{"compound": "Fe1 H6 Mg2", "space_group": "Fm-3m", "method": "r2SCAN meta-GGA", "modulus of elasticity in shear [GPa]": 67, "elastic modulus [GPa]": 159}
{"compound": "TiP", "space_group": "F-43m", "method": "r2SCAN meta-GGA", "modulus of elasticity in shear [GPa]": 12, "elastic modulus [GPa]": 34}
{"compound": "H1 O2 Ti1", "space_group": "Pnma", "method": "r²SCAN+U", "modulus of elasticity in shear [GPa]": 53, "elastic modulus [GPa]": 137}
{"compound": "Cu2 Na1 O2", "space_group": "Pnma", "method": "r²SCAN+U", "modulus of elasticity in shear [GPa]": 37, "elastic modulus [GPa]": 96}
{"compound": "Ca2 Cu1 Sb1", "space_group": "Fm-3m", "method": "r²SCAN+rVV10", "modulus of elasticity in shear [GPa]": 29.2, "elastic modulus [GPa]": 72.2}
{"compound": "Na4Sn2OsVO12", "space_group": "P-1", "method": "r2SCAN meta-GGA", "modulus of elasticity in shear [GPa]": 87, "elastic modulus [GPa]": 216}
{"compound": "Co1 Mn1 O4 Zn2", "space_group": "Pc", "method": "r²SCAN+U", "modulus of elasticity in shear [GPa]": 35, "elastic modulus [GPa]": 96}
{"compound": "Ga2 N4 Sn1 Zn1", "space_group": "Pc", "method": "r2SCAN meta-GGA", "modulus of elasticity in shear [GPa]": 90, "elastic modulus [GPa]": 231}
{"compound": "Cr1 Nb5 O4 W1", "space_group": "P4/mmm", "method": "r2SCAN meta-GGA", "modulus of elasticity in shear [GPa]": 115, "elastic modulus [GPa]": 295}
{"compound": "As1 Ga2 Sb1", "space_group": "Pna21", "method": "r²SCAN+rVV10", "modulus of elasticity in shear [GPa]": 40, "elastic modulus [GPa]": 100}
{"compound": "Ga3 Ni6 Ta2 V1", "space_group": "I4/mmm", "method": "r2SCAN meta-GGA", "modulus of elasticity in shear [GPa]": 49, "elastic modulus [GPa]": 138}
{"compound": "Mn1 O1", "space_group": "P63/mmc", "method": "r²SCAN+U", "modulus of elasticity in shear [GPa]": 48, "elastic modulus [GPa]": 132, "lab value": "Mn1 O1 (cubic, Fm-3m): Young's modulus = 173 GPa (293 K, polycrystal average from single-crystal data); Mn1 O1 (rock salt, Fm-3m): shear modulus = 68.49 GPa (296 K, Hill average of single-crystal constants, pulse ultrasonics)"}
{"compound": "AsTeBr", "space_group": "F-43m", "method": "r²SCAN+rVV10", "modulus of elasticity in shear [GPa]": 12, "elastic modulus [GPa]": 31}
{"compound": "CuCoO2", "space_group": "P63/mmc", "method": "r²SCAN+U", "modulus of elasticity in shear [GPa]": 74, "elastic modulus [GPa]": 198}
{"compound": "gamma′-Fe4N", "space_group": "Pm-3m", "method": "r2SCAN meta-GGA", "modulus of elasticity in shear [GPa]": 21, "elastic modulus [GPa]": 60, "lab value": "Young's modulus = 159 GPa (powder, nanoindentation)"}
{"compound": "B1 C2 F1 Mg4 N6", "space_group": "P21/m", "method": "r²SCAN+rVV10", "modulus of elasticity in shear [GPa]": 24, "elastic modulus [GPa]": 68}